First-principles data

Q: What does HSE06 give for Cd5HgSe6 in Cm?
A: The calculated widest gap in the density of states around EF is 1.200 eV and the calculated gap between the highest occupied and lowest unoccupied levels is 1.200 eV.

Q: What does HSE06 give for neutral interstitial Cd in sodalite-type Cd4Al6O12Te (calculated in a cell of 46 atoms)?
A: The calculated widest gap in the density of states around EF is 2.338 eV and the calculated gap between the highest occupied and lowest unoccupied levels is 1.848 eV.

Task: estimate the RS-DDH result for a neutral vacancy on the Hf sublattice (site 1 of 2) in Hf2Sn2S7Se in P3m1 (calculated in a cell of 36 atoms).
Answer: calculated widest gap in the density of states around EF 1.541 eV and calculated gap between the highest occupied and lowest unoccupied levels 1.541 eV

Task: estimate the r2SCAN0+SOC result for a Zr-for-Hf substitution (10-fold site) in HfNiSi in R-3m (8.33% Zr doping) (remark: doubtful: the cells may differ in a second way, such as a distortion that only some of them made, so their differences needn't come from the stated change).
Answer: calculated widest gap in the density of states around EF 1.051 eV and calculated gap between the highest occupied and lowest unoccupied levels 1.051 eV

Q: What does HSE06 give for In3Ga3P2As4 in P1?
A: The calculated widest gap in the density of states around EF is 0.691 eV and the calculated gap between the highest occupied and lowest unoccupied levels is 0.691 eV.

Q: What does HSE06 give for Ga4B4P5TeSb2 in P1 (middle pair)?
A: The calculated widest gap in the density of states around EF is 0.902 eV and the calculated gap between the highest occupied and lowest unoccupied levels is 0.000 eV.

Task: estimate the rVV10 result for Bi3SbS2Te4 in P1.
Answer: calculated widest gap in the density of states around EF 0.233 eV and calculated gap between the highest occupied and lowest unoccupied levels 0.233 eV

Q: What does r2SCAN give for Nb substituting for Zr (site 1 of 2) in HfZr3O8 in C222 (1 in 12)?
A: The calculated widest gap in the density of states around EF is 3.622 eV and the calculated gap between the highest occupied and lowest unoccupied levels is 0.528 eV.

Task: estimate the HSE06 result for Pd substituting for Ni (site 2 of 2) in alpha-NiMoO4 in C2/m (1 in 4).
Answer: calculated widest gap in the density of states around EF 2.369 eV, calculated gap between the highest occupied and lowest unoccupied levels 2.369 eV, total magnetization of the cell 8 μ_B and largest single-site spin moment (m_max) 1.744 μ_B
Experimentally, undoped NiMoO4 (C2/m) has a band gap of 2.0 eV.

Q: What does HSE06 give for a Zn-for-Ag substitution in RaAgSF in P4/nmm (1 in every 8 substituted)?
A: The calculated widest gap in the density of states around EF is 2.218 eV and the calculated gap between the highest occupied and lowest unoccupied levels is 0.000 eV.

Q: What does HSE06 give for a neutral Cd antisite on the Hg site (site 3 of 3) in CdHg3Te4 in R3m (calculated in a cell of 32 atoms)?
A: The calculated widest gap in the density of states around EF is 0.289 eV and the calculated gap between the highest occupied and lowest unoccupied levels is 0.289 eV.

Q: What does HSE06 give for Cd substituting for Ag (site 1 of 3) in Ag2SnSe3 in Fdd2 (1 in 8)?
A: The calculated widest gap in the density of states around EF is 0.349 eV and the calculated gap between the highest occupied and lowest unoccupied levels is 0.000 eV.
Measurements on undoped Ag2SnSe3 (phase not stated) find a band gap of 0.81 eV (293 K, photoelectric gap, photoconductivity).

Task: estimate the HSE06 result for a Re-for-Ag substitution in AgNCO in P21/m (1 in every 8 substituted).
Answer: calculated widest gap in the density of states around EF 2.086 eV, calculated gap between the highest occupied and lowest unoccupied levels 2.086 eV and total magnetization of the cell 4 μ_B

Task: estimate the LDA result for arsenic selenide in C2/m.
Answer: calculated widest gap in the density of states around EF 0.525 eV and calculated gap between the highest occupied and lowest unoccupied levels 0.525 eV
When As2Se3 (amorphous) is measured, the optical gap is 1.8 eV (approximate).

Task: estimate the PBEsol result for a P-for-Se substitution (6-fold site) in SrCaMnSe3 in Cmcm (1 in every 18 substituted) (remark: not the ground state).
Answer: calculated widest gap in the density of states around EF 0.281 eV and calculated gap between the highest occupied and lowest unoccupied levels 0.000 eV

Q: What does MS1 give for zirconium molybdate in C2/m?
A: The calculated widest gap in the density of states around EF is 3.221 eV and the calculated gap between the highest occupied and lowest unoccupied levels is 3.221 eV.

Q: What does HSE06 give for ScCuSe2 in P3m1?
A: The calculated widest gap in the density of states around EF is 1.586 eV and the calculated gap between the highest occupied and lowest unoccupied levels is 1.586 eV.

Task: estimate the HSE06 result for B substituting for Al (site 2 of 4) in In3GaAl4As8 in Pm (25% B).
Answer: calculated widest gap in the density of states around EF 1.077 eV and calculated gap between the highest occupied and lowest unoccupied levels 1.077 eV

Task: estimate the r2SCAN+rVV10 result for CoPtF6 in P-31c.
Answer: calculated widest gap in the density of states around EF 1.169 eV and calculated gap between the highest occupied and lowest unoccupied levels 1.169 eV

Q: What does HSE06 give for bismuth(III) selenide in P-1?
A: The calculated widest gap in the density of states around EF is 1.523 eV and the calculated gap between the highest occupied and lowest unoccupied levels is 1.523 eV.
As measured, Bi2Se3 (tetradymite, R-3m) has a band gap of 0.27 eV (298 K).

Q: What does HISS give for a neutral vacancy on the Se sublattice (site 3 of 9) in Sn2Pt3SSe9 in P3m1 (calculated in a cell of 45 atoms)?
A: The calculated widest gap in the density of states around EF is 0.245 eV and the calculated gap between the highest occupied and lowest unoccupied levels is 0.000 eV.

Task: estimate the HISS result for a Bi-for-Mg substitution in wurtzite-derived magnesium germanium nitride (12.5% Bi doping) (remark: doubtful).
Answer: calculated widest gap in the density of states around EF 1.520 eV
Experimentally, MgGeN2 (Pna21) has a band gap of 4.28 eV (film, optical transmittance).

Q: What does DD-PBE0 give for Pb4F7I in Cmcm?
A: The calculated widest gap in the density of states around EF is 4.552 eV and the calculated gap between the highest occupied and lowest unoccupied levels is 4.552 eV.

Q: What does HLE16 give for a neutral I vacancy (6-fold site) in Cs2CuAuI6 in I4/mmm (30-atom cell)?
A: The calculated widest gap in the density of states around EF is 2.230 eV and the calculated gap between the highest occupied and lowest unoccupied levels is 0.370 eV.

Task: estimate the DD-RSH-CAM result for MgO in Fm-3m.
Answer: calculated widest gap in the density of states around EF 8.573 eV and calculated gap between the highest occupied and lowest unoccupied levels 8.573 eV
In the lab, MgO (Fm-3m) shows a band gap of 7.5 eV (cubic).

Q: What does HISS give for a neutral Mn antisite on the Cr site in Mn2Cr3AlSe8 in R-3m (calculated in a cell of 28 atoms)?
A: The calculated widest gap in the density of states around EF is 0.683 eV, the calculated gap between the highest occupied and lowest unoccupied levels is 0.019 eV, the total magnetization of the cell is 39 μ_B and the largest single-site spin moment (m_max) is 4.527 μ_B.

Task: estimate the r2SCAN result for an Au-for-Zn substitution (site 4 of 5) in 15R-zinc sulphide (1 in every 15 substituted).
Answer: calculated widest gap in the density of states around EF 2.137 eV and calculated gap between the highest occupied and lowest unoccupied levels 0.000 eV
In experiments on undoped ZnS (phase not stated), the band gap is 3.6 eV (bulk).

Task: estimate the HSE06 result for an isolated sheet of In2TeS.
Answer: calculated widest gap in the density of states around EF 1.675 eV and calculated gap between the highest occupied and lowest unoccupied levels 1.675 eV

Q: What does HSE06 give for c-indium(III) oxide?
A: The calculated widest gap in the density of states around EF is 2.590 eV and the calculated gap between the highest occupied and lowest unoccupied levels is 2.590 eV.
Measurements on it find a band gap of 2.9 eV (cubic bixbyite, indirect).

Q: What does HSE06 give for In7P6As in Imm2?
A: The calculated widest gap in the density of states around EF is 1.174 eV and the calculated gap between the highest occupied and lowest unoccupied levels is 1.174 eV.

Q: What does HSE06 give for Cu substituting for Ge in thortveitite-type Sc2Ge2O7 in C2/m (25% Cu)?
A: The calculated widest gap in the density of states around EF is 3.881 eV, the calculated gap between the highest occupied and lowest unoccupied levels is 1.743 eV, the total magnetization of the cell is 3 μ_B and the largest single-site spin moment (m_max) is 1.133 μ_B.

Q: What does DD-RSH-CAM give for a neutral vacancy on the Cl sublattice (site 1 of 3) in cesium tetrachloroaluminate in Pnma (calculated in a cell of 24 atoms) (remark: doubtful)?
A: The calculated widest gap in the density of states around EF is 4.552 eV.